RPBE gives CoAgAl [I4mm, tetragonal] (+1.6% uniaxial strain along [001], other dimensions held) (remark: doubtful) an electronic DOS in a window of about ±0.2 eV centered on the Fermi energy of 0.499 states/eV per atom.

rev-vdW-DF2 gives BN (boron nitride) [P$\bar{6}$m2, hexagonal] (+1.5% shear strain between [1-100] and [0001]) an E$_{strain}$ of 0.037 meV per atom and a σ$_{shear}$ of 0.093 GPa.

DFT (LDA) gives hexagonal molybdenum phosphide (-2.4% biaxial strain in the (0001) plane, other dimensions held) an electronic DOS in a window of about ±0.2 eV centered on the Fermi energy of 0.328 states/eV per atom, a mean Fermi speed of 7.143 10⁵ m/s, an E$_{strain}$ of 27.64 meV per atom and an average in-plane stress (σ$_{xx}$ + σ$_{yy}$)/2 (tensile > 0) of -14.11 GPa.

HSE03 gives Ga$_2$AlN$_3$ [P6$_3$mc, hexagonal] (remark: doubtful: it includes the strain energy of another functional's geometry) an E − E(P3m1 order, 33% unlike pairs) of 0.070 meV per atom.

DFT-PBE gives NbAs (niobium arsenide) [I4$_1$md, tetragonal] an atomic volume of 18 Å3/atom. Measurements on it find a volume of 17.39 Å³/atom (diffraction).

rSCAN gives K2NaCrF6 [Fm-3m] a maximum site-projected spin moment of 2.821 μB.

DFT-PBEsol predicts that beta′-MgAg (at 8 GPa) has an electronic DOS in a window of about ±0.2 eV centered on the Fermi energy of 0.258 states/eV per atom, a mean Fermi speed of 13.49 10⁵ m/s and a m.p. of 1514 K. In the lab, MgAg (body-centred cubic, Pm-3m) at ambient pressure shows a melting point of 840 °C.

DFT-PBE predicts that SnSi$_2$ [Imm2, orthorhombic] (+1.12% shear strain between [010] and [001]) (remark: doubtful: the gap is so narrow that the bands may be inverted) has a CBM effective mass of 0.23 m₀.

DFT-PBEsol predicts that Sr$_2$ZrHfO$_6$ [P4mm, tetragonal] has an E − E(Amm2) of -0.47 meV per atom.

DFT-PBEsol gives PdAu$_4$ [C2/m, monoclinic] (-1.5% biaxial strain in the (010) plane) (remark: doubtful: the k-mesh, or the interpolation on it, may be too coarse) an electronic DOS in a window of about ±0.2 eV centered on the Fermi energy of 0.295 states/eV per atom.

PET-MAD-S 1.6 (machine-learned potential) predicts that CdZnTe2 [P-4m2] has a min. optical phonon freq. at Γ (imag. as negative) of 48.52 1/cm.

DFT-PBE predicts that GaSc$_3$O$_6$ [Cm, monoclinic] has a density of 4.197 g/cm3, a mean nearest-neighbor separation of 2.009 Å, a lattice parameter a of 11.57 Å, a unit-cell edge length b of 3.141 Å, a lattice constant c of 6.802 Å and a ∠(a, c) of the conventional cell of 105.9 deg.

DFT (LDA) predicts that TaSnW2S8 [Pmm2] has a calculated VBM–CBM gap of 0.0 eV.

DFT-PBEsol gives TiTaNbCo$_9$ [P4mm, tetragonal] (+1.6% biaxial strain in the (001) plane) a lattice parameter a of 3.625 Å, a lattice constant c of 10.51 Å, a density of 10.25 g/cm3, a mean nearest-neighbor separation of 2.509 Å, a shortest bond length from Nb to its first coordination sphere of 2.524 Å and a distance from niobium to the furthest atom in its first coordination sphere of 2.563 Å.

MS2 gives WZrS4 [P1] (remark: doubtful: it includes the strain energy of another functional's geometry) an energy difference ΔE with respect to the I$\bar{4}$ ordered configuration of -73.13 meV per atom.

DFT-PBE predicts that Al2NP [Pmc21] has an atomic volume of 15 Å3/atom.

DFT-PBEsol gives GeSi3 [Imm2] (+1% biaxial strain in the (010) plane) a lattice parameter a of 3.913 Å, a unit-cell edge length b of 12.74 Å, a lattice constant c of 6.768 Å, a density of 3.088 g/cm3, a mean nearest-neighbor separation of 2.379 Å and a shortest bond length from Ge to its first coordination sphere of 2.404 Å.

DFT (LDA) predicts that W$_2$Mo$_2$Se$_7$Te [P3m1, trigonal] (+3% biaxial strain in the (0001) plane) has a CBM effective mass of 0.46 m₀.

PBE+D3(BJ) predicts that 1T-titanium ditelluride (+2.4% uniaxial strain along [1-100]) has a mean lateral strain ε$_{lat}$ of -0.581 %.

SevenNet-0 (machine-learned potential) gives MgHg$_3$Zn$_4$S$_8$ [Pm, monoclinic] an atomic volume of 23 Å3/atom.

optB88-vdW gives Hf$_4$Cr$_2$CN [P$\bar{3}$m1, trigonal] (remark: doubtful: it includes the strain energy of another functional's geometry) a ΔE$_f$ of -0.5 eV per atom.

Stillinger-Weber (force field) predicts that Zn2TeSe [P3m1] has a G$_{Hill}$ of 30.06 GPa, an E$_{VRH}$ of 79.37 GPa, a second-order elastic constant C$_{11}$ of 131.6 GPa, a second-order elastic constant C$_{12}$ of 62.49 GPa, a second-order elastic constant C$_{13}$ of 45.43 GPa and a second-order elastic constant C$_{33}$ of 102.7 GPa.

DFT-PBEsol gives Re$_3$Fe$_3$Ni$_2$ [Amm2, orthorhombic] a ΔE$_f$ of 0.0 eV per atom.

DFT-PBEsol predicts that perovskite-type rubidium niobate [Amm2, orthorhombic] (-1% biaxial strain in the (001) plane) has a distance from niobium to the furthest atom in its first coordination sphere of 2.240 Å and a perpendicular strain ε$_⊥$ along the (001) normal of 0.620 %.

rev-vdW-DF2 gives Cd$_3$Sn$_5$S$_8$ [Fmm2, orthorhombic] a density of 4.965 g/cm3, a mean nearest-neighbor separation of 2.644 Å, a lattice parameter a of 14.17 Å, a unit-cell edge length b of 14.20 Å, a lattice constant c of 7.889 Å and an avg. NN distance at the S site (4 neighbors) of 2.715 Å.

DFT-PBE predicts that MoW [Cmmm, orthorhombic] (on the lattice of TiW) has a min. optical phonon freq. at Γ (imag. as negative) of 137.5 1/cm.

rev-vdW-DF2 predicts that AlB$_7$P$_8$ [Fmm2, orthorhombic] (remark: doubtful) has a hole effective mass (harmonic mean over directions) of 0.488 m₀.

DFT-PBE predicts that HfZrS$_4$ [R$\bar{3}$m, rhombohedral] has an atomic volume of 19 Å3/atom.

HSE06@PBE predicts that inverse spinel magnesium gallate [Imma, orthorhombic] (-0.8% uniaxial strain along [010]) has a calculated smallest direct gap of 4.497 eV.

DFT-PBEsol gives ScGaN$_2$ [P4/mmm, tetragonal] (on the lattice of ScInN2) a min. optical phonon freq. at Γ (imag. as negative) of -168.3 1/cm.

PET-MAD-S 1.6+D3(BJ) (machine-learned potential) predicts that Ga4AlAsPSb3 [P1] (P1 order with 80% unlike pairs) has a ΔE$_f$ of -0.3 eV per atom.

DFT-PBEsol predicts that Sc4In3YN8 [Pm] (+1.6% biaxial strain in the (001) plane) has a CBM effective mass of 0.42 m₀.